Calculations on As1 Ga3 N2 (space group P3m1, #156) with GGA-PBE yield a volume per atom of 15.6 Å³/atom.
With GGA-PBE, we obtain for Ag1 Rh1 (space group P4/mmm, #123) an average DOS within approximately ±0.4 eV of the Fermi level of 1.265 states/eV per atom, a spin polarization near the Fermi level of -24.82 % and a maximum site-projected spin moment of 0.603 μ_B.
With SCAN, we obtain for B2 NiGa (space group Pm-3m) a volume per atom of 11.8 Å³/atom. As measured, NiGa (Pm-3m) has a volume of 12.09 Å³/atom (diffraction).
Calculations on As1 Ga1 with RPBE+SOC yield a volume per atom of 24.5 Å³/atom. Experimentally, As1 Ga1 (F-43m) has a volume of 22.59 Å³/atom (diffraction).
With GGA-PBEsol, we obtain for Ag1 Al3 Co1 (space group P3m1, #156) (on the lattice of CoCuAl3) a c-axis resistivity–mean free path product of 24.61 10⁻¹⁶ Ω m².
Calculations on Ag1 Ni1 Ru2 (space group I4/mmm, #139) with PET-OMat-S (machine-learned potential) yield a volume per atom of 13.9 Å³/atom.
Calculations on C2 Si1 Ta1 (space group P-4m2, #115) with r²SCAN (remark: without LO-TO splitting) yield a highest-frequency Γ mode without LO–TO splitting of 726 cm⁻¹.
With r²SCAN, we obtain for alpha-Zr an average DOS within approximately ±0.2 eV of the Fermi level of 0.839 states/eV per atom, a mean Fermi velocity ⟨vF⟩ of 3.437 10⁵ m/s, an unscreened plasma energy averaged over polarisation directions of 4.040 eV, an intraband plasma energy for polarisation parallel to the basal plane of 3.923 eV, a Drude plasma frequency for light polarized along c of 4.265 eV and a product of resistivity and electron mean free path, averaged over directions of 14.74 10⁻¹⁶ Ω m².
With LDA, we obtain for c-BAs (+1.5% biaxial strain in the (001) plane) a CBM effective mass of 0.29 m_e.
With GGA-PBEsol, we obtain for Al2 Mo1 (space group P6/mmm, #191) a wavenumber of the lowest-lying optical phonon at the Brillouin zone centre (negative if imaginary) of -54.15 cm⁻¹.
With r²SCAN, we obtain for Al3In (space group I4/mmm) an average DOS within approximately ±0.4 eV of the Fermi level of 0.394 states/eV per atom and a ΔH_mix from the I4/mmm end members In and Al of 176.5 meV/atom.
With PBEsol on HSE06 bands + SOC, we obtain for zinc blende BP (+3% biaxial strain in the (001) plane) a 300 K electron mobility averaged over x, y and z of 2120 cm²/(V s), an electron mobility at 300 K averaged over directions in the strained plane of 2962 cm²/(V s), an out-of-plane electron mobility at 300 K under in-plane strain of 436.3 cm²/(V s), a directionally averaged hole mobility at 300 K of 7629 cm²/(V s), an average hole drift mobility in the plane of strain at 300 K of 8412 cm²/(V s) and a μp normal to the strained plane at 300 K of 6063 cm²/(V s). Measurements on BP (F-43m) find a hole mobility of 500 cm²/(V s) (1e+18 carriers per cm³, 295 K). Measurements on unstrained BP (zincblende, F-43m) find an electron mobility of 120 cm²/(V s) (300 K, drift mobility).
Calculations on Sn5Si3 (space group P-43m) with GGA-PBEsol yield a volume per atom of 28.8 Å³/atom.
Calculations on C15 ZrV2 (space group Fd-3m, #227) (on the lattice of ZrMo2) with PET-OMat-S (machine-learned potential) (remark: without LO-TO splitting) yield a highest-frequency Γ mode without LO–TO splitting of 179 cm⁻¹.
Calculations on ordered YAs0.5P0.5 (space group P4/mmm, #123) with PET-OMAD-S (machine-learned potential) yield a G_VRH of 49.53 GPa, a polycrystalline Young's modulus (Hill) of 122.7 GPa, an ω_max(Γ) of the simulation cell of 246.4 cm⁻¹, an alloy formation enthalpy from the Fm-3m parent compounds YAs and YP of 7.717 meV/atom, a Hill-averaged Poisson ratio of 0.238 and a longitudinal wave speed cL in a polycrystal of 5.297 km/s.
Calculations on antifluorite Li2Se (space group Fm-3m, #225) with GW (G0W0@PBE) yield a computed energy band gap of 4.52 eV.